Simulation summary

We ran MACE-MPA-0+D3(BJ) (machine-learned potential) on Bi3Sb5 (R3m) (+1.5% biaxial strain in the (0001) plane) and found that its volume is 32 Å³/atom.
When ScYN2 (C2/m) is calculated with DFT (PBEsol), the volume is 13 Å³/atom.
We ran PET-MAD-S 1.6 (machine-learned potential) on V2Se8I (I422) and found that its volume is 27 Å³/atom.
We ran RPBE on Li2AgPd (Fm-3m) and found that its volume is 15 Å³/atom.
When LaTeVO6 (Cc) is calculated with PBE+U, the volume is 14 Å³/atom.
We ran PBE+D3(BJ) on ScCl3 (R-3) (remark: doubtful) and found that its volume is 26 Å³/atom. In experiments on it, the volume is 26.11 Å³/atom (293 K, diffraction).
When AlTaO4 (C2/m) (-0.75% [010] uniaxial strain) is calculated with PET-MAD-S 1.6 (machine-learned potential), the volume is 12 Å³/atom. When unstrained AlTaO4 (C2/m) is measured, the volume is 11.73 Å³/atom (diffraction).
When YNb (Cm) (-1% uniaxial strain along [100]) is calculated with MACE-MPA-0 (machine-learned potential) (remark: doubtful: it relaxed to a cell whose proportions differ from the given one's by over 8%), the volume is 25 Å³/atom.
When Zn3V2O8 (Cmce) (+0.8% biaxial strain in the (100) plane) is calculated with SevenNet-0+D3(BJ) (machine-learned potential), the volume is 12 Å³/atom.
We ran PET-OMAD-S (machine-learned potential) on InGaAlSb3 (P1) (P1 site ordering, fraction of unlike pairs = 56%) and found that its volume is 31 Å³/atom.
When Cd3PbS4 (Pm-3m) is calculated with DFT (PBEsol), the volume is 21 Å³/atom.
When ordered Ba0.5Ca0.5HfO3 (P4/mmm) (at 5 gigapascals) is calculated with PET-OMat-S (machine-learned potential), the volume is 14 Å³/atom.
We ran SevenNet-l3i5 (machine-learned potential) on GdYTe2 (P-6m2) (+1.2% biaxial strain parallel to (11-20)) and found that its volume is 30 Å³/atom.
When DyYN2 (P4/mmm) is calculated with MACE-MPA-0 (machine-learned potential), the volume is 15 Å³/atom.
When WSbS3 (P3m1) is calculated with rev-vdW-DF2, the volume is 22 Å³/atom.
When thorianite (ThO2) is calculated with PET-MAD-S 1.6 (machine-learned potential), the volume is 15 Å³/atom. Experimentally, it has a volume of 14.63 Å³/atom (diffraction).
When ordered ZnS0.5Se0.5 (P-4m2) (-1.5% biaxial strain parallel to (100)) is calculated with Stillinger-Weber (force field), the volume is 21 Å³/atom.
When L12 NbCo3 (Pm-3m) (-1% biaxial strain parallel to (001)) is calculated with PET-OMAD-S (machine-learned potential), the volume is 11 Å³/atom.
When ordered Sr0.5Ca0.5TiO3 (I-42m) (-3% biaxial strain parallel to (001)) is calculated with DFT (PBE), the volume is 11 Å³/atom.
We ran GFN1-xTB (tight binding) on InGa5N6 (Cm) and found that its volume is 14 Å³/atom.
When Cu2ZnSiSe4 (I-4) is calculated with DFT (PBEsol), the volume is 21 Å³/atom.
We ran DFT (PBEsol) on CdMnTe2 (P3m1) (remark: not the ground state) and found that its volume is 32 Å³/atom.
When ordered Ca0.5Sr0.5FI (R-3m) is calculated with PBE+D3, the volume is 29 Å³/atom.
We ran GFN1-xTB (tight binding) on GeBi2Te4 (R3m) (+1.5% biaxial strain parallel to (0001)) and found that its volume is 29 Å³/atom. As measured, unstrained GeBi2Te4 (R-3m) has a volume of 29.61 Å³/atom (diffraction).
We ran MACE-MPA-0+D3(BJ) (machine-learned potential) on TiNiSi (F-43m) and found that its volume is 14 Å³/atom. As measured, TiNiSi (Pnma) has a volume of 13.19 Å³/atom (diffraction).
When ordered In0.5Al0.5N (P3m1) (+0.5% [0001] uniaxial strain) is calculated with DFT-LDA, the volume is 13 Å³/atom.
When In6PtGe2O9 (Fm-3m) (+0.5% biaxial strain in the (001) plane) is calculated with SevenNet-l3i5 (machine-learned potential), the volume is 15 Å³/atom. When unstrained In6PtGe2O9 (Fm-3m) is measured, the volume is 14.14 Å³/atom (293 K, diffraction).
When ordered Sn0.5Si0.5O2 (P-3m1) is calculated with DFT (PBEsol), the volume is 22 Å³/atom.
We ran DFT (PBEsol) on Cd3TeO6 (P21/c) (+3% biaxial strain in the (010) plane) and found that its volume is 13 Å³/atom.
We ran DFT (PBEsol) on Sr2RuSnO6 (C2/m) (+0.5% [100] uniaxial strain) and found that its volume is 13 Å³/atom.
We ran DFT (PBEsol) on K5PS4Cl2 (Amm2) and found that its volume is 30 Å³/atom.
When 4H-SiC (P63mc) (+1.5% biaxial strain in the (0001) plane) is calculated with revPBE, the volume is 11 Å³/atom. Measurements on unstrained SiC (R3m) find a volume of 10.36 Å³/atom (diffraction).